DFT results

* 2H-Si<sub>0.5</sub>Ge<sub>0.5</sub>: HSE06@PBE calculated smallest direct gap 1.041 eV
* γ-TeO<sub>2</sub> (space group P2<sub>1</sub>2<sub>1</sub>2<sub>1</sub>), (010) face, 10.2 Å thick: HSE06@PBE calculated smallest direct gap 4.250 eV [experiment: bulk TeO2 (alpha-TeO2 (paratellurite), P41212): smallest direct gap = 3.79 eV (powder, diffuse reflectance spectroscopy)]
* trigonal SnGe<sub>2</sub>SeTe<sub>2</sub> (space group P3m1): GGA-PBE calculated smallest direct gap 0.544 eV
* cubic diamond (C), (111) face, hydrogen-terminated film, 10.3 Å thick: HSE06@PBE calculated smallest direct gap 3.463 eV [experiment: bulk C (Fd-3m): smallest direct gap = 7.3 eV (ultraviolet reflectance with Kramers-Kronig analysis)]
* orthorhombic Bi<sub>2</sub>Se<sub>3</sub> (bismuth selenide) (space group Pnma), (100) face, 11.6 Å thick: PBEsol+D3 calculated smallest direct gap 1.065 eV [experiment: bulk Bi2Se3 (tetradymite, R-3m): band gap = 0.27 eV (298 K)]
* hexagonal HfSSe (space group P6<sub>3</sub>mc), free-standing 2D crystal, 3 ML: PBE+D3(BJ) calculated smallest direct gap 0.937 eV
* InGaAlAs3 (space group P3m1), (11-20) surface, 8.1 Å film: GGA-PBEsol calculated smallest direct gap 1.347 eV
* monoclinic ZnSnPAs (space group Cc), (010) face, 8.2 Å thick: HSE03 calculated smallest direct gap 1.423 eV